[HSE06+D3] MgTe (magnesium telluride) (R-3m, no. 166), uniaxially strained by -2% along [11-20] (remark: without LO-TO splitting): highest phonon wavenumber at q = 0 (without LO–TO splitting) = 264 cm⁻¹
[LDA] Cd4SeSn2Te5 (P3m1, no. 156) (remark: doubtful): electronic DOS in a window of about ±0.4 eV centered on the Fermi energy = 0.303 states/eV per atom
[SOGGA] Ba2Mg2O2SeTe (P3m1): average high-frequency dielectric constant = 4.780, n_avg (long-wavelength limit, mean over directions) = 2.186, extraordinary minus ordinary refractive index = -0.145
[rVV10] InGa5Te3Se3 (Cm), -1% uniaxial strain along [010]: strain energy E_s = 0.522 meV per atom, uniaxial tensile stress (negative in compression) = -0.577 GPa
[HSE06] Ba2SrO3 (P-3m1): calculated VBM–CBM gap = 3.8 eV
[PET-OMat-S (machine-learned potential)] RuAsO4 (I41md): K_0 = 152 GPa
[HSE06] K2ScCl5 (P4/mmm): calculated smallest direct gap = 4.857 eV
[HSE06] Cd3S4Sn (I-42m, no. 121): calculated smallest direct gap = 2.382 eV
[LDA] AsCdGaSe (R3m, no. 160): average volume per atom = 25 Å³ per atom
[PBEsol] CaGeRhSi2 (I4mm, no. 107): average volume per atom = 18 Å³ per atom
[r2SCAN] BeCu2GeS2Se2 (C2, no. 5): mean S–neighbor distance (4 nearest neighbors) = 2.234 Å, mean Se–neighbor distance (4 nearest neighbors) = 2.370 Å
[r2SCAN] AuCu2Zn5 (I4/mmm, no. 139), constrained to the Pd5AuCu2 lattice: phonon-limited resistivity along the c axis at room temperature = 6.842 micro-ohm cm
[PBEsol] AlB2N3 (Cmc21): calculated VBM–CBM gap = 4.0 eV
[PBEsol] As2BGa (R3m, no. 160), +1% (10-10) biaxial strain: strain energy E_s = 2.182 meV per atom, average in-plane stress (tensile positive) = 2.102 GPa
[SCAN+rVV10] Cu2In2S3Se2Zn (Cm, no. 8) (remark: doubtful: it includes the strain energy of another functional's geometry): ΔH_f = -0.6 eV per atom
[mBEEF] TaNbMoAu (F-43m): ΔH_f = 0.0 eV per atom
[PBEsol] ordered SrS0.2Se0.8 (I4/mmm, no. 139), external pressure of 3 GPa: average volume per atom = 28 Å³ per atom
[PBEsol] FeB (iron monoboride) (Cmcm, no. 63): average volume per atom = 8 Å³ per atom; vs experiment: FeB (Pnma): volume = 8.23 Å³/atom (300 K, diffraction)
[PBEsol] VW2TiSi8 (P4/mmm): elastic stiffness constant C33 = 438.5 GPa, elastic stiffness constant C44 = 208.8 GPa, ν (Hill average) = 0.182, polycrystalline longitudinal elastic wave velocity v_l = 7.532 km s⁻¹, transverse acoustic velocity v_T in polycrystalline form = 4.698 km s⁻¹, Debye temperature derived from elastic moduli = 651.2 K
[PET-OMat-S (machine-learned potential)] ordered In0.5Ga0.5S (Pmn2_1, no. 31), uniaxially strained by -2.4% along [010] (remark: doubtful: it relaxed to a cell whose proportions differ from the given one's by over 8%): average volume per atom = 26 Å³ per atom
[HSE06] GeSc3Se2 (Immm, no. 71), uniaxially strained by -1.5% along [100]: calculated VBM–CBM gap = 0.0 eV
[r2SCAN] gahnite (zinc aluminate), -3% (110) biaxial strain (remark: without LO-TO splitting): highest phonon wavenumber at q = 0 (without LO–TO splitting) = 819 cm⁻¹; vs experiment: unstrained ZnAl2O4 (Fd-3m): highest zone-centre phonon = 758 cm⁻¹ (single crystal, Raman)
[PBEsol] Cs2KNaOI2 (Immm): average volume per atom = 37 Å³ per atom
[r2SCAN] CaMgS2 (R-3m, no. 166): lowest zone-center optical phonon frequency (negative if imaginary) = 172.8 cm⁻¹, directionally averaged lattice thermal conductivity κ_L at room temperature = 9.607 W/m·K, phonon thermal conductivity κ_ph in the plane normal to c at room temperature = 9.014 W/m·K, c-axis phonon thermal conductivity κ_ph at room temperature = 10.79 W/m·K, isotopically pure lattice thermal conductivity κ_pure at room temperature, averaged over x, y and z = 10.01 W/m·K